Computed values

Ga1 In1 S3 (P21/m) was studied in HSE06+D3(BJ), where its calculated smallest direct gap equals 2.884 eV. In experiments on Ga1 In1 S3 (P61), the band gap is 2.73 eV (imaging spectroscopic ellipsometry). RbNaCdSe2 (I-4m2) was studied in r²SCAN, where its calculated smallest direct gap equals 1.644 eV. Within HSEsol, Cd4 Mg1 S3 Te2 (R3m) is found to have a calculated smallest direct gap of 0.925 eV and a hole mass (harmonic mean over directions) of 0.343 m_e. Within MGGAC, NaCuSe (Cmcm) is found to have a calculated smallest direct gap of 2.362 eV.